B2 RuTi by PBEsol => volume 14.1 Å³ per atom [measured: volume 14.47 Å³/atom (diffraction)]
Ba2SnTiO6 [P4/mmm, tetragonal] by PBEsol => volume 13.3 Å³ per atom